First-principles data

Task: estimate the r2SCAN+rVV10 result for Mg$_{3}$As$_{2}$ (No. 12).
Answer: density 3.42 g/cm³ and cohesive energy 3.06 eV/atom
When Mg3As2 (phase not stated) is measured, the density is 3.15 g/cm³ (298 K).

Q: What does r2SCAN+rVV10 give for Ba$_{3}$Ca$_{2}$As$_{3}$ (No. 193)?
A: The density is 4.63 g/cm³, the energy above competing phases is 87 meV/atom and the cohesive energy is 3.76 eV/atom.

Task: estimate the r2SCAN result for the AgAuSe(11$\bar{1}$) surface (No. 12).
Answer: surface energy 0.27 J/m2

Q: What does r2SCAN give for YTh$_{2}$CN$_{2}$ (No. 164)?
A: The density is 9.53 g/cm³, the energy above competing phases is 43 meV/atom, the cohesive energy is 6.88 eV/atom and the states at Fermi level is 0.24 per eV per atom.

Q: What does r2SCAN+rVV10 give for GaAsO$_{4}$ (No. 13)?
A: The density is 6.23 g/cm³, the energy above competing phases is 11 meV/atom and the cohesive energy is 4.61 eV/atom.
Measurements on GaAsO4 (hexagonal, P3121) find a density of 4.2 g/cm³.

Q: What does r2SCAN+U+rVV10 give for Cu$_{2}$In$_{2}$O$_{5}$ (No. 33)?
A: The volume is 11.8 Å³/atom.
In experiments on it, the volume is 11.85 Å³/atom (diffraction).

Task: estimate the HSE06 result for CaMgSn2N4 (R-3m).
Answer: calculated least direct gap 2.99 eV and calculated band gap with spin-orbit coupling 2.95 eV

Q: What does r2SCAN give for the CuScHf$_{2}$N$_{4}$(0001) surface (No. 194) (remark: may be polar)?
A: The surface energy is 2.34 J/m2.